Calculated properties

Task: estimate the PET-OMat-S (machine-learned potential) result for a neutral Ti vacancy in a sheet of HfTiS4 (36-atom cell, from the pure elements) (remark: doubtful: this method may have relaxed the cell to another structure than the given one).
Answer: E_form 5.37 eV

Task: estimate the DFT (PBEsol) result for a substitutional Sn impurity at the Pb site (site 2 of 2) in shandite Ni3Pb2S2 (under -1.5% of biaxial strain in the (0001) plane, 1 in 8) (remark: doubtful).
Answer: M_tot per cell 0.415 μB and largest local magnetic moment (spin contribution) 0.033 μB

Q: What does DFT (PBE) give for the 2H-LiNbS2 (10-10) surface [P63/mmc] (11.5 Å film)?
A: The ionisation energy is 4.50 eV.

Q: What does WC give for the hexagonal Rb3Bi (0001) surface [P63/mmc] (11.6 Å film)?
A: The EA is 1.15 eV.

Task: estimate the PET-OMat-S (machine-learned potential) result for a substitutional Zn impurity at the In site in rhombohedral InGaAl3As5 [R3m] (1 in 4).
Answer: substitution energy 0.03 eV

Task: estimate the DFT (LDA) result for a neutral P-on-S antisite in Li3PS4 [I-42m] (32-atom cell).
Answer: M_tot per cell 1 μB and largest local magnetic moment (spin contribution) 0.254 μB

Q: What does MACE-MPA-0 (machine-learned potential) give for ZrGeO4 [Cmmm]?
A: The bulk modulus B is 196 GPa.
In experiments on ZrGeO4 (I41/a), the bulk modulus is 238 GPa (high-pressure angle-dispersive powder X-ray diffraction).

Q: What does DFT (PBEsol) give for monoclinic YScTa2O8 [P2]?
A: The formation energy is -3.30 eV atom⁻¹.